First-principles data

| compound | space group | observed | functional | remark | highest-frequency Γ mode without LO–TO splitting [cm⁻¹] |
|---|---|---|---|---|---|
| AgRhS2 | Fd-3m | - | r2SCAN meta-GGA | without LO-TO splitting | 320 |
| KVF6 (potassium hexafluorovanadate(V)) | R-3 | - | r2SCAN+rVV10 | without LO-TO splitting | 675 |
| Li2MoO3S | Pmn2_1 | - | r2SCAN+rVV10 | without LO-TO splitting | 909 |
| Na5SbS4Cl2 | Amm2 | - | r2SCAN+rVV10 | without LO-TO splitting | 384 |
| BiHg2F5 | Pmc2_1 | - | r2SCAN meta-GGA | without LO-TO splitting | 458 |
| tetragonal cesium azide | I4/mcm | highest zone-centre phonon = 2022 cm⁻¹ (azide antisymmetric stretch (nu3), infrared active) | r2SCAN meta-GGA | without LO-TO splitting | 2090 |
| BeThN2 | Cmc2_1 | - | r2SCAN+rVV10 | without LO-TO splitting | 884 |
| SrNiO2 | Cmcm | - | r2SCAN meta-GGA | without LO-TO splitting | 615 |
| KTaW2O9 | C2 | - | r2SCAN meta-GGA | without LO-TO splitting | 985 |
| ilmenite cadmium titanate | R-3 | highest zone-centre phonon = 694 cm⁻¹ (powder, Raman spectroscopy) | r2SCAN meta-GGA | without LO-TO splitting | 693 |
| AlSb (aluminum antimonide) | - | highest zone-centre phonon = 319 cm⁻¹ (infrared reststrahlen reflectivity) | r2SCAN+rVV10 | without LO-TO splitting | 317 |
| CsNbWO6 | Imma | - | HSE06 hybrid DFT | without LO-TO splitting | 971 |
| Li2MgGeO4 (lithium magnesium germanate) | C2/m | - | r2SCAN meta-GGA | without LO-TO splitting | 703 |
| Ca2PdTiO6 | P2_1/c | - | r2SCAN meta-GGA | without LO-TO splitting | 747 |
| Ba3WO6 | P21/c | - | HSE06 hybrid DFT | without LO-TO splitting | 803 |
| NaSc(SO4)2 | P3 | - | r2SCAN+rVV10 | without LO-TO splitting | 1333 |
| LiF (lithium fluoride) | P4_2/mnm | LiF (Fm-3m): highest zone-centre phonon = 305.2 cm⁻¹ | r2SCAN meta-GGA | without LO-TO splitting | 618 |
| Ca5MgP4 | Pmn2_1 | - | r2SCAN+rVV10 | without LO-TO splitting | 348 |
| LiY3SiSe7 | P6_3 | - | r2SCAN+rVV10 | without LO-TO splitting | 446 |
| SnB2O3F2 | P3 | - | r2SCAN+rVV10 | without LO-TO splitting | 1182 |
| RbGeF3 | P2_1/m | - | r2SCAN meta-GGA | without LO-TO splitting | 566 |
| La3InS6 | Pnn2 | - | r2SCAN meta-GGA | without LO-TO splitting | 369 |
| Li2ZrTeO6 | R3 | - | HSE06 hybrid DFT | without LO-TO splitting | 833 |
| NbMoO5Cl | Pm | - | r2SCAN+rVV10 | without LO-TO splitting | 1028 |